Calculated properties

PBEsol run on In3Al2PAs4(11-20) [R3m], t_film = 8.4 Å finished: IP = 5.09 eV
PBE+D3(BJ) run on 3R-MoS2 [R3m], sheet, 3 layers (remark: doubtful) finished: IP = 5.32 eV; vs expt.: MoS2 (2H monolayer, P63/mmc): ionisation energy 6.02 eV (monolayer, UPS)
HSE06@PBE run on wurtzite SiGe(11-20) [P6_3mc], hydrogen-terminated film, 11.9 Å thick finished: IP = 4.85 eV
PBEsol run on TiO2(001) [Pnma], t_film = 18.0 Å finished: IP = 6.65 eV; vs expt.: TiO2 (P42/mnm): ionisation energy 7.36 eV (single crystal, (001) face, photoelectron spectroscopy)
PBE+D4 run on In2GaAlN4 [Cm], (010) surface, 8.4 Å film finished: IP = 5.34 eV
HSE06@PBE run on greenockite (CdS), (10-10) slab, t_film = 10.7 Å finished: IP = 6.56 eV; vs expt.: CdS (P63mc): ionisation energy 7.21 eV
r2SCAN run on rutile-type SiO2(001), t_film = 9.4 Å finished: IP = 7.02 eV; vs expt.: SiO2 (amorphous): ionisation energy 9.4 eV
PBEsol run on wurtzite CdTe(10-10) [P6_3mc], t_film = 4.0 Å finished: IP = 5.34 eV; vs expt.: CdTe (F-43m): ionisation energy 5.72 eV
HSEsol run on KLaHf2O6(100) [Imm2], t_film = 8.8 Å (remark: doubtful: the cells may differ in a second way, such as a distortion that only some of them made, so their differences needn't come from the stated change) finished: IP = 7.16 eV
HSE06@PBE run on InGaSe2 [C2/m], ultrathin sheet, layer number N = 1 finished: IP = 5.78 eV
HSE06 run on Zr4S6TeSe, ultrathin sheet finished: IP = 5.93 eV
r2SCAN+rVV10 run on PbSnSSe(11-20) [R3m], t_film = 4.3 Å finished: IP = 4.93 eV
LAK run on CdHgTe2, (11-20) thin film, ~9 Å thick ({110} of the parent cubic lattice), outermost Te replaced by Se finished: IP = 5.53 eV
HSEsol run on ZrAsBr [P3m1], ultrathin sheet, layer count 3 (remark: doubtful) finished: IP = 3.98 eV
PBE run on LaLuO3(11-20) [P3m1], t_film = 5.6 Å finished: IP = 4.13 eV
r2SCAN run on GeSiO4 [P-421m], (100) surface, 4.4 Å film finished: IP = 8.31 eV
PBEsol run on Cd2SeTe [Pmn21], (100) surface, 6.7 Å film finished: IP = 5.62 eV
vdW-DF-cx run on orthorhombic GeS [Pnma], sheet, 2 layers finished: IP = 4.99 eV; vs expt.: GeS (orthorhombic (GeS-type, Pnma)): ionisation energy 5.7 eV (photoemission)
LDA run on Ba2PCl(11-20) [R-3m], t_film = 4.6 Å finished: IP = 3.14 eV
PBE run on alumotantite (AlTaO4), (010) slab, t_film = 16.9 Å finished: IP = 6.95 eV
PBE+D3(BJ) run on Sc2Sb2S3Te3 [Cm], ultrathin sheet, layer number N = 1 finished: IP = 5.09 eV
AM05 run on Mg5SSe3Te(100) [Imm2], t_film = 6.4 Å finished: IP = 5.12 eV
PBEsol run on Pb3CdS4 [R-3m], (11-20) surface, 6.1 Å film finished: IP = 4.75 eV
HSEsol run on ScFeCl6 [R3], sheet, 2 layers finished: IP = 8.83 eV
MS2 run on TlF, ultrathin sheet finished: IP = 5.85 eV
optB88-vdW run on 2H-WTe2 [P63/mmc], sheet, 3 layers finished: IP = 4.89 eV
HSE06@PBE run on SnGe3Se4, ultrathin sheet (remark: doubtful) finished: IP = 4.70 eV
HSE06@PBE run on LiPN2(110) [I-42d], t_film = 4.8 Å finished: IP = 6.62 eV
PBEsol run on CrCl3, sheet finished: IP = 6.47 eV
PBE+D3(BJ) run on Bi3SbS3Te3 [Pm], sheet, 1 layer (remark: doubtful) finished: IP = 5.56 eV
LDA run on cubic GaAs(110), t_film = 6.1 Å finished: IP = 5.09 eV; vs expt.: ionisation energy 5.5 eV (zinc blende, single crystal, (110) face, cleaved in UHV)
HSE06 run on KRbAu2(110) [Fm-3m], t_film = 5.8 Å finished: IP = 3.55 eV